First-principles data

| crystal | symmetry | system | functional | remark | calculated band gap [eV] | experiment |
|---|---|---|---|---|---|---|
| Mg₂CdZnS₄ | P4̄2m | - | DSH | - | 4.2 | - |
| Mg₂CuGaSe₄ | I4̄2m | - | GW (G0W0 from HSE06) | - | 2.5 | - |
| potassium polonide | I4/mmm | - | r2SCAN+D3(BJ)-ATM | - | 2.1 | - |
| SrSn₂Sb₂ | C2/m | - | r2SCAN50 | - | 1.2 | - |
| Zn₂GeSiN₄ | I4̄ | - | HSE06 hybrid DFT | - | 4.0 | - |
| A-type yttria | - | +0.75% uniaxial strain parallel to [11̄00] | M06-SX | - | 6.1 | unstrained Y2O3 (Ia-3): band gap = 5.6 eV (approximate value) |
| Sc₃IrGa₂AlGe₂ | Amm2 | - | r2SCAN+SOC | - | 0.0 | - |
| SnI4 | P-43m | - | DD-r2SCANH | - | 3.5 | SnI4 (Pa-3): optical gap = 2.6 eV (film, UV-vis absorption) |
| stannite-type silver zinc tin sulfide | - | - | HSE06 hybrid DFT | - | 1.4 | - |
| dicalcium cuprate | Immm | -2% equibiaxial strain in (100) | HSE06 hybrid DFT | - | 0.0 | unstrained Ca2CuO3 (Immm): band gap = 1.7 eV (electron spectroscopy) |
| Mg₂CuAlSe₄ | I4̄2m | - | HSE06 hybrid DFT | - | 2.7 | - |
| Na₂InNbO₄ | I4̄2m | - | HSE06 hybrid DFT | doubtful: it relaxed to a cell whose proportions differ from the given one's by over 8% | 3.5 | - |
| BaCdBO3F | P-6 | on the lattice of BaZnBO3F | HSE06 hybrid DFT | - | 4.5 | - |
| CoCuPd8 | Cmmm | at 9 GPa | HSE06 hybrid DFT | - | 0.0 | - |
| magnesium cyanamide | P6₃/mmc | +0.75% [11̄00]/[112̄0] shear strain | MGGAC | - | 4.6 | - |
| Na₃LiSr₂O₄ | Cm | +2% equibiaxial strain in (100) | HSE06 hybrid DFT | - | 4.4 | - |
| AgAlSiSe₄ | I4̄ | - | r2SCAN+D3(BJ)+SOC | - | 2.4 | - |
| Cu₂MgTiS₂Se₂ | Fmm2 | - | LDA+U | - | 1.0 | - |
| HfV₃Si₂C₂ | P3m1 | - | PBEsol+DMFT | - | 0.0 | - |
| TiMoC | Cm | - | r2SCAN meta-GGA | - | 0.0 | - |
| SrTiN₂ | R3̄m | at the lattice parameters of SrHfN₂ | evGW0@r2SCAN | - | 0.6 | unstrained SrTiN2 (P4/nmm): band gap = 1.63 eV (polycrystal, optical absorption edge) |
| K₃AgO₂ | Ibam | - | r2SCAN+D3(BJ) | - | 2.3 | - |
| cobalt aluminide | P2₁3 | - | HISS | - | 0.6 | CoAl (Pm-3m): band gap = 0 eV (metallic, no gap) |
| SnGe₂Se₆ | C2/c | - | evGW0@r2SCAN | - | 2.5 | - |
| MgHgS₂ | Pmn2₁ | - | HSE06 hybrid DFT | - | 1.9 | - |
| TaMo₅ | P2/m | - | HSE03 | - | 0.0 | - |
| WTi₃N₄ | Pmm2 | - | optB88-vdW | - | 0.0 | - |
| Rb₂PdAsP | P2₁/m | -1.2% equibiaxial strain in (001) | DD-RSH-CAM | - | 1.9 | - |
| LiSeAsS | Pm | - | DFT (PBEsol) | - | 0.3 | - |
| PtTiTe₃S | P3m1 | at the lattice parameters of PtPdTe₃S | DFT-LDA | - | 0.0 | - |
| Ta₅Au | C2/m | - | MS1 | - | 0.0 | - |
| Ca₂ZnO₃ | Immm | at the lattice parameters of Sr₂ZnO₃ | r2SCAN0 | - | 3.5 | - |